Simulation summary

Formula, Symmetry, experimental value, Functional, V/N [Å^3/atom]
potassium hexachlorostannate (K2SnCl6), P21/c, K2SnCl6 (P4/mnc): volume 27.61 Å³/atom (diffraction), DFT (r2SCAN), 28.3